First-principles data

tetragonal Pd6TaTe in No. 123
functional: DFT-r2SCAN
volume: 16 Å³ per atom

monoclinic O15Pd4Sr7 in No. 7
functional: DFT-r2SCAN
volume: 14 Å³ per atom

triclinic AgBr8Li2U in No. 2
functional: r2SCAN+U
volume: 32 Å³ per atom

AuSe in I4/m
functional: r2SCAN+rVV10
volume: 24 Å³ per atom
measured: AuSe (C2/m): volume 23.11 Å³/atom (diffraction)